Simulation summary

When Li (Im-3m) is measured, the bulk modulus is 13.3 GPa (single crystal, from single-crystal elastic constants). Within PET-OMat, Reuss's bound at 300 K, on a structure that the potential relaxed and DFT didn't, Li (Im-3m) is found to have a bulk elastic modulus of 12 GPa.
As measured, GaSb (F-43m) has a bulk modulus of 56 GPa (polycrystal, 298 K). Within BEEF-vdW, cubic gallium(III) antimonide is found to have a bulk elastic modulus of 40 GPa.
When AlCNb2 (P63/mmc) is measured, the bulk modulus is 209 GPa (diamond-anvil cell X-ray diffraction). 211 MAX phase AlCNb2 was studied in r²SCAN+rVV10, where its bulk elastic modulus equals 188 GPa.
In experiments on Ba4Cl2Ge3S9 (P63), the volume is 27.96 Å³/atom (293 K, diffraction). Within MS2, Ba4Cl2Ge3S9 (P63) is found to have a mean atomic volume of 29 A^3/atom.
In the lab, SrHfO3 (Pnma) shows a formation enthalpy of -1784 kJ/mol, or -3.697 eV/atom (298 K, Kubaschewski's thermochemical tables). Within r²SCAN+D4, orthorhombic strontium hafnium oxide (Pnma) is found to have a formation enthalpy of -3.7 eV atom⁻¹.
Experiment gives Cu2ZnSnSe4 (kesterite, I-4) a band gap of 1.05 eV (direct, at zone centre, diffuse reflectance and transmission). Cu2ZnSnSe4 (I-42m) was studied in HSE06+D3, where its theoretical band gap equals 0.8 eV.
In experiments on CeSi (Pnma), a = 8.3, b = 3.955, c = 5.952 Å (diffraction, on the paper's own axes). cerium monosilicide (Pnma) was studied in BEEF-vdW, where its length of lattice vector a equals 8.252 Å, its unit-cell parameter b equals 3.904 Å and its lattice parameter c equals 5.932 Å.
AuCdCsS2 (Cmme) was studied in vdW-DF3-opt2, where its theoretical E_g^dir equals 2.30 eV.
spinel cobaltosic oxide was studied in rev-vdW-DF2, where its theoretical E_g^dir equals 0.29 eV.
In experiments on Tc (P63/mmc), the bulk modulus is 281 GPa (hcp, polycrystal, 298 K). hexagonal close-packed technetium was studied in vdW-DF-cx, where its bulk elastic modulus equals 323 GPa.
Experimentally, TaNi3 (Pmmn) has a volume of 12.22 Å³/atom (diffraction). Within revTPSS, TaNi3 (P21/m) is found to have a mean atomic volume of 12 A^3/atom.
As measured, HgSO4 (Pmn21) has a band gap of 4.13 eV (298 K, UV-Vis-NIR transmittance). mercury(II) sulfate (Pmn21) was studied in MS2, where its theoretical band gap equals 1.6 eV.
lutetium manganite (P63cm) was studied in AM05, where its elastic stiffness c33 equals 350 GPa, its elastic stiffness c44 equals 95.8 GPa and its elastic stiffness c66 equals 56.8 GPa.
Experiment gives CrB (Cmcm) a = 2.972, b = 7.865, c = 2.93 Å (powder, X-ray diffraction, on the paper's own axes). Within optB86b-vdW, orthorhombic chromium monoboride is found to have a length of lattice vector a of 2.915 Å, a unit-cell parameter b of 7.815 Å and a lattice parameter c of 2.906 Å.
CsMnBr3 (P63/mmc) was studied in GGA-PBE, where its rigidity modulus μ of the isotropic aggregate equals 4.74 GPa, its orientation-averaged Young's modulus equals 12.5 GPa, its Poisson coefficient ν in the isotropic approximation equals 0.317, its elastic stiffness c11 equals 19.4 GPa, its elastic stiffness c12 equals 7.0 GPa and its elastic stiffness c13 equals 4.4 GPa.
Within HSE, TiMn2 (P63/mmc) is found to have a total magnetic moment per atom of 0.0 Bohr magnetons per atom.
chalcopyrite copper thiogallate (I-42d) was studied in r²SCAN, where its energy required to separate the solid into free neutral atoms equals 3.86 eV atom⁻¹.
Experimentally, BaNaO9P3 (P212121) has a volume of 14.02 Å³/atom (diffraction). Within r²SCAN, BaNaO9P3 (P212121) is found to have a mean atomic volume of 14 A^3/atom.
In experiments on BaB6 (Pm-3m), a = 4.268 Å (cubic hexaboride). barium boride (Pm-3m) was studied in r²SCAN, where its length of lattice vector a equals 4.276 Å.
Within rVV10, Al2NiY (Cmcm) is found to have a mean atomic volume of 18 A^3/atom.
Measurements on Pb5Ge3O11 (P3) find a C33 of 93 GPa (298 K, ultrasonic pulse superposition), a C44 of 22.4 GPa (298 K, ultrasonic pulse superposition) and a C66 of 21.3 GPa (298 K, ultrasonic pulse superposition). Within MS2, PGO (P3) is found to have an elastic stiffness c33 of 83.3 GPa, an elastic stiffness c44 of 18.7 GPa and an elastic stiffness c66 of 19.7 GPa.
Experiment gives KCoF3 (Pm-3m) a highest zone-centre phonon of 423 cm⁻¹ (at room temperature, by infrared reflectivity, on a single crystal). Within GGA-PBE, perovskite potassium trifluorocobaltate(II) (remark: without LO-TO splitting) is found to have a highest Γ-point phonon frequency of 378 cm⁻¹.
In experiments on CaO3Pt (Cmcm), the volume is 11.40 Å³/atom (diffraction). CaO3Pt (Cmcm) was studied in rVV10, where its mean atomic volume equals 12 A^3/atom.
As measured, YbTe (Fm-3m) has a zone-centre LO phonon of 145 cm⁻¹ (IR). ytterbium(II) telluride (Fm-3m) was studied in vdW-DF2 (remark: the same as without the splitting, since it is a metal in vdW-DF2), where its frequency of the highest optical mode at Γ with LO–TO splitting equals 92.9 cm⁻¹.
As measured, K2SiO3 (phase not stated) has a formation enthalpy of -1545.1 kJ/mol (298 K). Within vdW-DF2, K2SiO3 (P21/c) is found to have a formation enthalpy of -2.5 eV atom⁻¹.
In the lab, MnF2 (P42/mnm) shows a band gap of 9.0 eV (rutile). Within HSEsol, rutile manganous fluoride (P42/mnm) is found to have a theoretical E_g^dir of 4.68 eV.
Within HSE, perovskite KMgF3 (Pm-3m) is found to have a theoretical band gap of 9.5 eV.
Within revPBE, tetragonal bismuth(III) oxychloride (P4/nmm) (remark: it relaxed far from the starting structure; the highest polar mode's) is found to have a zone-center transverse-optic mode frequency ω_TO of 484 cm⁻¹.
Measurements on AgGaS2 (I-42d) find a band gap of 2.7 eV (77 K, photoluminescence excitation). chalcopyrite silver gallium disulfide was studied in revTPSS, where its theoretical E_g^dir equals 1.14 eV.
In experiments on OsS2 (Pa-3), a = 5.61 Å (pyrite). Within RPBE, pyrite-type OsS2 (Pa-3) is found to have a length of lattice vector a of 5.691 Å.
Experiment gives V2O5 (Pmmn) a band gap of 2.24 eV (single crystal). shcherbinaite (divanadium pentoxide) was studied in HSE06+D3, where its theoretical band gap equals 3.5 eV.
When ZnTe (F-43m) is measured, the volume is 28.22 Å³/atom (diffraction). Within r²SCANh, zinc telluride (F-43m) is found to have a mean atomic volume of 29 A^3/atom.